DFT results

formula & space group & case & method & result & measured \\
\hline
hexagonal Ni2 P1 & P$\bar{6}$2m & under uniaxial strain of -3.6% in the [0001] direction & RPBE & electronic DOS in a window of about ±0.2 eV centered on the Fermi energy 0.623 states/eV per atom & - \\
tetragonal Al1 Ir1 Ru1 Ti1 & P4mm & under biaxial strain of +3.6% in the (110) plane, other dimensions fixed & PBEsol & mean nearest-neighbour (NN) spacing 2.629 Å; shortest Ti–X distance (X in the first shell) 2.606 Å; longest center-to-vertex distance in the Ti coordination polyhedron 3.185 Å & - \\
tetragonal Fe1 Te2 Zn1 & P$\bar{4}$m2 & +3.6% (001) biaxial strain & rev-vdW-DF2 & calculated VBM–CBM gap 0.00 eV & - \\
dhcp Pd & P63/mmc & +2% biaxial strain in the (0001) plane & PBE & cell volume per atom 15.6 A^3/atom & unstrained Pd (Fm-3m): volume = 14.75 Å³/atom (diffraction) \\
α-Si$_3$N$_4$ & - & under uniaxial strain of +1.6% in the [0001] direction & PBEsol & average electron effective mass 0.72 m_0 & Si3N4 (amorphous): electron mass = 0.5 m_e (film, approximate value) \\
tetragonal Co1 Ge1 La2 O6 & P4/mmm & - & MACE-MPA-0 (machine-learned potential) & bulk elastic modulus 173 GPa & - \\
Ge3Si3N8 & Pm & -2% biaxial strain in the (010) plane & PET-OMat-S (machine-learned potential) & cell volume per atom 11.3 A^3/atom & - \\
hexagonal Ir1 Mn3 & P6$_3$/mmc & -0.8% (11$\bar{2}$0) biaxial strain & PBEsol & length of lattice vector a 5.085 Å; c-axis lattice parameter 3.964 Å; mass density 13.27 g/cm^3; mean nearest-neighbour (NN) spacing 2.426 Å; shortest Mn–X distance (X in the first shell) 2.394 Å; longest center-to-vertex distance in the Mn coordination polyhedron 2.735 Å & unstrained Ir1 Mn3 (L12 (AuCu3 type), Pm-3m): density = 11070 kg/m³ \\